Calculated properties

When AlBN2 (P-3m1) is calculated with PET-OMAD-S+D3(BJ) (machine-learned potential), the volume per atom is 12.1 Å3/atom.
When ST12 Ge (-1.2% uniaxial strain along [110]) is calculated with GFN1-xTB (tight binding), the volume per atom is 22.3 Å3/atom. In experiments on unstrained Ge (P43212), the volume is 20.45 Å³/atom (diffraction).
We ran LDA on PbHgSe2 (P3m1) and found that its volume per atom is 32.1 Å3/atom.
We ran PET-OMat-S (machine-learned potential) on Pb2ZrTiO6 (I4mm) (+2% uniaxial strain along [100]) and found that its volume per atom is 14.0 Å3/atom.
When TaSTe (F-43m) is calculated with PW91, the volume per atom is 25.1 Å3/atom.
When Hf6AlSiC4 (P-6m2) is calculated with PET-OMat-S (machine-learned potential), the volume per atom is 15.0 Å3/atom.
We ran GGA-PBE on TiO2 (Fd-3m) (at 4.5 GPa) and found that its volume per atom is 23.6 Å3/atom. When TiO2 (P42/mnm) at ambient pressure is measured, the volume is 10.40 Å³/atom (diffraction).
When BaTaSbO6 (F-43m) is calculated with GGA-PBEsol, the volume per atom is 13.9 Å3/atom.
When Pb2Si3C5 (P3m1) is calculated with PET-OMat-S (machine-learned potential), the volume per atom is 13.6 Å3/atom.
When In4GaAlAs6 (P3m1) (+1.6% biaxial strain in the (0001) plane) is calculated with LDA, the volume per atom is 26.3 Å3/atom.
We ran LDA on Cr3InN (Pm-3m) and found that its volume per atom is 11.3 Å3/atom.
We ran GGA-PBEsol on hexagonal close-packed W and found that its volume per atom is 16.0 Å3/atom. When W (Im-3m) is measured, the volume is 15.85 Å³/atom (diffraction).